Simulation summary

With LDA, we obtain for chalcopyrite ZnSiP2 (-0.8% biaxial strain in the (001) plane) (remark: doubtful) a CBM effective mass of 0.34 m_e. In experiments on unstrained ZnSiP2 (I-42d), the electron mass is 0.11 m_e.

With HSE06, we obtain for Ni4Cd3Al in #139 (remark: without LO-TO splitting) an ω_max(Γ) of 259 cm-1.

Calculations on CrFe3 in #194 with MACE-MPA-0 (machine-learned potential) yield a bulk modulus K of 95 GPa.

With WC, we obtain for Hf2Sn in #139 (+3% biaxial strain in the (001) plane) a mean carrier speed at the Fermi energy of 3.241 10⁵ m/s.

With MS0, we obtain for WN in #62 an average volume per atom of 10.1 Å^3/atom. Experimentally, WN (P-6m2) has a volume of 10.23 Å³/atom (diffraction).

With r²SCAN, we obtain for Mg5ZnSe3Te3 in P3m1 (-0.75% biaxial strain in the (11-20) plane) a theoretical lowest direct bandgap of 2.285 eV.

Calculations on MnAlBSnO6 in #146 with PBEsol+DMFT yield a highest long-lived on-site d-electron moment in the paramagnetic (PM) phase of 4.826 μB and a highest instantaneous on-site magnetic moment of the d electrons of 4.843 μB.

With r²SCAN, we obtain for Ba2CaS3 in P-3m1 (on the lattice of Ba2SrS3) an avg. NN distance r_NN of 3.118 Å and an average of the 6 shortest interatomic distances from the Ca site of 3.018 Å.